| formula | space group | method | estimated energy difference between the Eu(II) absorption and emission maxima [eV] | est. emission FWHM (Eu²⁺, 300 K) [meV] |
|---|---|---|---|---|
| SrCa2(OH)F5 | R-3m, No. 166 | an estimate of Eu²⁺'s light (r²SCAN+U ΔSCF and a learned potential's force constants) | 0.76 | 362 |
| BaSrHfSnO6 | F-43m, No. 216 | an estimate of Eu²⁺'s light (r²SCAN+U ΔSCF and a learned potential's force constants) | 0.08 | 116 |